DFT results

Na6TeO6 in P21/c / HSE / theoretical band gap 4.13 eV
orthorhombic Sb₄Se₃S₃ in Pmc2₁ / HSE / theoretical band gap 1.71 eV; vs experiment: Sb4Se3S3 (alloy, Pnma): band gap 1.33 eV (nanostructure, optical absorption)